We ran r²SCAN+U on CuMo₂O₆ (space group Amm2) and found that its maximum local magnetic moment is 0.26 μ_B, its volume magnetization μ0M is 0.00 T, its absolute value of the spin polarization at EF is 0.00 % and its FM stabilisation energy against the most favourable competing order is -26 meV per magnetic atom.

When GdNi₄Si (space group Cmmm) is calculated with PBEsol (remark: the magnetic order is undecided), the maximum local magnetic moment is 6.90 μ_B, the volume magnetization μ0M is 0.00 T, the absolute value of the spin polarization at EF is 0.00 % and the FM stabilisation energy against the most favourable competing order is -2 meV per magnetic atom. As measured, GdNi4Si (Cmmm) has a saturation moment per atom of 1.2 μB (powder, 5 K, magnetisation in 50 kOe).

We ran r2SCAN on BaCuAl (space group P213) and found that its ρ_calc is 4.74 g/cc, its formation energy ΔEcp relative to the most competing phases is 36 meV per atom, its E_coh is 3.38 eV per atom and its N(EF) is 0.23 per eV per atom.

We ran r²SCAN+rVV10 on the (102) surface of chalcopyrite CuAlTe₂ and found that its E_surf is 0.57 J/m^2.

We ran HSE06 on TiSi₂O₆ (space group Pbca) and found that its calculated smallest valence-to-conduction band separation at the same k-point is 5.23 eV.

We ran r2SCAN on LiB₆N₄ (space group P3̄m1) and found that its ρ_calc is 2.08 g/cc and its E_coh is 6.19 eV per atom.

We ran r2SCAN on MoGe₂ (space group P6₂22) and found that its ρ_calc is 8.88 g/cc, its formation energy ΔEcp relative to the most competing phases is 93 meV per atom, its E_coh is 4.51 eV per atom and its N(EF) is 0.07 per eV per atom. As measured, MoGe2 (β, MoSi2 type, I4/mmm) has a density of 8.91 g/cm³ (calculated from X-ray cell).

When Th₃N₃BrF₂ (space group R3̄m) is calculated with r²SCAN+rVV10, the modulus of rigidity (G) is 32 GPa and the tensile modulus is 85 GPa.

When the (0001) surface of YHf₆N₉ (space group R3̄) is calculated with r2SCAN, the E_surf is 1.05 J/m^2.

When La2MgIrO6 (space group P21/c) is calculated with PBEsol+U, of the electrons alone, at long wavelengths, the double refraction is 0.322 and the n is 2.562.

We ran r²SCAN+rVV10 on K3Sc4Te8 (space group R-3m) and found that its enthalpy of formation is -1.38 eV per atom.

We ran r2SCAN on the (110) surface of W₅Ge₃ (space group I4/mcm) and found that its electron work function is 4.70 eV.

We ran r²SCAN+rVV10 on SrLu₂HfS₆ (space group C2/m) and found that its volume per atom is 24.2 A^3/atom.

We ran r2SCAN on HoIr₂P₂ (space group I4/mmm) and found that its volume per atom is 15.4 A^3/atom.

We ran r2SCAN on Na₂GaIO₆ (space group P2₁/c) and found that its calculated E_gap is 1.86 eV.

We ran r2SCAN on Be4HfO6 (space group I-42m) and found that its volume per atom is 8.0 A^3/atom.

When ZrW2O8 (space group P-1) is calculated with G0W0@r²SCAN, the bandgap calculated with G0W0 is 3.23 eV. Experiment gives ZrW2O8 (P213) an optical gap of 4.0 eV (at an unstated temperature).

When Y2NiCu3 (space group P21/m) is calculated with PBEsol, the ρ_calc is 7.03 g/cc, the formation energy ΔEcp relative to the most competing phases is 12 meV per atom and the N(EF) is 0.66 per eV per atom.

When the (110) surface of Y₈In₇SbO₂₄ (space group P1̄) is calculated with r2SCAN, the E_surf is 1.08 J/m^2.

We ran r2SCAN on Cs2HfTa3O9F3 (space group P-43m) and found that its ρ_calc is 6.63 g/cc, its formation energy ΔEcp relative to the most competing phases is 27 meV per atom and its E_coh is 6.58 eV per atom.

When CuZnTe2 (space group R3m) (slab: large) is calculated with r2SCAN, the DFT-r2SCAN CO adsorption energy is -0.68 eV.

When Bi₃In₂O₂F₁₁ (space group Pnma) is calculated with r²SCAN+rVV10, the ρ_calc is 7.45 g/cc, the formation energy ΔEcp relative to the most competing phases is 56 meV per atom and the E_coh is 4.09 eV per atom.

We ran r2SCAN on BaAl₄O₇ (space group Pnma) and found that its modulus of rigidity (G) is 35 GPa and its tensile modulus is 81 GPa.

When NiSb₂ (space group Pnnm) is calculated with r2SCAN, the modulus of rigidity (G) is 49 GPa and the tensile modulus is 126 GPa.

When the (001) surface of AlAsSe3 (space group C2/m) is calculated with r²SCAN+D4, the VBM depth below vacuum is 6.13 eV.

We ran r²SCAN+rVV10 on SrPd3O4 (space group Pm-3n) and found that its net spin moment is 0.00 μB/atom.

When α-BaAl₂Ge₂ is calculated with r2SCAN, the bulk modulus K is 58 GPa.

We ran r2SCAN on Ca₂NiHfO₆ (space group P2₁/c) and found that its bulk modulus K is 184 GPa.

We ran r2SCAN on Mg₂ZnF₆ (space group P4₂/mnm) and found that its volume per atom is 11.1 A^3/atom.

We ran r²SCAN+rVV10 on SrCaYAgHg₂O₆ (space group P2₁/m) and found that its calculated E_gap is 2.00 eV.

We ran r²SCAN+rVV10 on MgHgSi₂P₄ (space group I4̄) and found that its ρ_calc is 4.04 g/cc, its formation energy ΔEcp relative to the most competing phases is 1 meV per atom and its E_coh is 3.62 eV per atom.

When Tb₆Pt₄Sn₃ (space group I4/mcm) is calculated with r2SCAN (remark: 4f moments left out), the absolute value of the spin polarization at EF is 6 %.